Computed values

When Co2NiCu (Imm2, orthorhombic) (shear strain of +2.4% between the [100] and [010] directions) is calculated with MACE-MPA-0 (machine-learned potential), the E_strain is 1.281 meV per atom and the σ_shear is 1.528 GPa.
When ScGa2AlO6 (R3, rhombohedral) (R3-type order, 23% pairs of dissimilar atoms) is calculated with PBE, the formation energy per atom is -2.48 eV/atom.
We ran GFN1-xTB (tight binding) on GeSi3 (P3m1, trigonal) (pressurized to 1 GPa) and found that its lowest zone-center optical phonon frequency (negative if imaginary) is 74.35 cm-1.
We ran PBEsol on CaMg4Sc (P-6m2) and found that its computed band gap E_g is 0.00 eV.
We ran rigid-ion Morse (force field) on GeSiO4 (P2_1, monoclinic) (pressurized to 6 GPa) and found that its V/N is 12.2 Å^3/atom.
When 3R-CuInO2 (under biaxial strain of -3% in the (0001) plane) is calculated with PBEsol+U, the computed lowest direct band-gap energy E_dir is 1.385 eV.
We ran PBEsol+D3(BJ) on Cs2AgSbCl6 double perovskite and found that its V/N is 28.4 Å^3/atom. In experiments on Cs2AgSbCl6 (Fm-3m), the volume is 30.32 Å³/atom (213 K, diffraction).
When L21 YbAu2In is calculated with PBEsol, the formation energy per atom is -0.74 eV/atom.
We ran PBEsol on SbMnO3 (P63/mmc) and found that its density of electronic states g(E) within roughly 0.2 eV on either side of the Fermi level is 0.147 states/eV per atom, its spin polarisation near the Fermi level is 73.03 % and its largest local magnetic moment (spin contribution) is 3.599 μ_B.
When cubic K2ReCl6 is calculated with PBE (remark: not the ground state), the bulk modulus B_0 is 12 GPa. Measurements on it find a bulk modulus of 16.1 GPa.
We ran PBEsol on WCoAl2 (P4/mmm, tetragonal) and found that its formation energy per atom is -0.25 eV/atom.
We ran EAM (force field) on FeCoPt (Imm2, orthorhombic) (+2% uniaxial deformation along [010]) and found that its V/N is 12.1 Å^3/atom.
We ran r²SCAN on InAu2Sb3 (P3m1, trigonal) and found that its formation energy per atom is 0.00 eV/atom.
When Rb2SnGeBr6 (P4/mmm, tetragonal) is calculated with PBEsol, the formation energy per atom is -1.24 eV/atom.
When Al3Ta3N8 (Pm, monoclinic) is calculated with PBEsol (remark: doubtful), the hole effective mass (harmonic mean over directions) is 1.351 m₀.
We ran r²SCAN on CdSnZnO3 (P4mm, tetragonal) and found that its effective mass of electrons is 0.32 m₀.